DFT results

HSE06 gives Ga2AlN3 in Cmc21 a theoretical minimum direct energy gap of 4.06 eV. In the lab, Ga2AlN3 (alloy, P63mc) shows a band gap of 4.09 eV (film, photoluminescence peak).
HSE06 gives CsNbO3 in Fd-3m a theoretical minimum direct energy gap of 4.36 eV.
HSE06 predicts that Mg2SeS in R-3m has a theoretical minimum direct energy gap of 3.74 eV and a theoretical E_gap with SO coupling of 2.77 eV.
HSE06 gives KCuHfSe3 in P21/m a theoretical minimum direct energy gap of 1.23 eV, a theoretical E_gap with SO coupling of 1.18 eV, a ρ of 5.66 g cm⁻³ and an E_compound − E_competing phases of -28 meV atom⁻¹. When it is measured, the band gap is 1.3 eV (powder, diffuse reflectance).
HSE06 gives LiCaCd3InO6 in C2 a theoretical minimum direct energy gap of 2.75 eV and a theoretical E_gap with SO coupling of 2.53 eV.
HSE06 gives Fr3WAsSe3 in Pnma a theoretical minimum direct energy gap of 2.08 eV and a theoretical E_gap with SO coupling of 2.05 eV.
HSE06 gives TcSb in P213 a theoretical minimum direct energy gap of 1.19 eV and a theoretical E_gap with SO coupling of 1.08 eV.
HSE06 predicts that CaHf(BO3)2 in R-3 has a theoretical minimum direct energy gap of 6.98 eV and a theoretical E_gap with SO coupling of 6.97 eV.
r2SCAN+rVV10 gives BaGa2Te4 in Cccm a theoretical minimum direct energy gap of 0.89 eV.
HSE06 predicts that Hg2Be2AuAlTe6 in C2 has a theoretical minimum direct energy gap of 1.50 eV.
HSE06 gives YMoN3 in C2/c a theoretical minimum direct energy gap of 3.20 eV.
HSE06 gives BaScON in P4/nmm a theoretical minimum direct energy gap of 2.02 eV and a theoretical E_gap with SO coupling of 1.77 eV.
HSE06 predicts that Mg3CdS4 in Pmn21 has a theoretical minimum direct energy gap of 3.93 eV and a theoretical E_gap with SO coupling of 3.91 eV.
HSE06 predicts that GaAl2N3 in I-4m2 has a theoretical minimum direct energy gap of 4.56 eV. Measurements on GaAl2N3 (alloy, P63mc) find a band gap of 4.87 eV (film, optical transmittance and reflectance).
HSE06 gives Sc4C3 in I-43d a theoretical minimum direct energy gap of 0.97 eV.
HSE06 predicts that Na2GaAlO4 in I-4 has a theoretical minimum direct energy gap of 5.42 eV and a theoretical E_gap with SO coupling of 5.28 eV.
HSE06 predicts that Sr7Mg5Si8O28 in P1 has a theoretical minimum direct energy gap of 6.07 eV.
HSE06 gives Cd2AlPaO6 in P21/c a theoretical minimum direct energy gap of 3.94 eV.
HSE06 predicts that Cu2MgSiSe3S in Cm has a theoretical minimum direct energy gap of 2.22 eV, a ρ of 4.36 g cm⁻³ and an E_compound − E_competing phases of 7 meV atom⁻¹.
HSE06 gives Ba2LuNbO6 in Fm-3m a theoretical minimum direct energy gap of 4.59 eV, a theoretical E_gap with SO coupling of 4.56 eV, a ρ of 7.21 g cm⁻³ and an E_compound − E_competing phases of -59 meV atom⁻¹.
HSE06 gives Zr(TeO3)2 in P21/c a theoretical minimum direct energy gap of 4.99 eV.
r²SCAN gives ZnV2O4(OH)2 in Pnma a theoretical minimum direct energy gap of 0.54 eV.
HSE06 predicts that In2IrO6 in P42/mnm has a theoretical minimum direct energy gap of 1.34 eV.
HSE06 gives Y2ZnSe4 in R-3m a theoretical minimum direct energy gap of 2.06 eV and a theoretical E_gap with SO coupling of 1.88 eV.
HSE06 predicts that K12Hg2BiTe5 in R-3m has a theoretical minimum direct energy gap of 1.06 eV.
HSE06 predicts that Si2N2Te in Cmc21 has a theoretical minimum direct energy gap of 2.52 eV.
HSE06 predicts that AgF in Cmcm has a theoretical minimum direct energy gap of 2.14 eV. In experiments on AgF (Fm-3m), the smallest direct gap is 4.63 eV (single crystal, direct transition at zone centre).
HSE06 predicts that Ca2AlSbO6 in P21/c has a theoretical minimum direct energy gap of 5.33 eV and a theoretical E_gap with SO coupling of 5.24 eV.
HSE06 gives MoTeSe in P-3m1 a theoretical minimum direct energy gap of 1.65 eV.
HSE06 gives BiW2S4Cl2F in P1 a theoretical minimum direct energy gap of 2.13 eV.
HSE06 predicts that In4SbAs3 in P21/m has a theoretical minimum direct energy gap of 0.64 eV and a theoretical E_gap with SO coupling of 0.54 eV.
HSE06 predicts that ZrO2 in P42/nmc has a theoretical minimum direct energy gap of 5.80 eV. As measured, ZrO2 (tetragonal, P42/nmc) has a smallest direct gap of 5.87 eV (film, nanostructure, 5 nm layers in Al2O3 nanolaminate, Al2O3 absorption subtracted, optical transmission and reflection).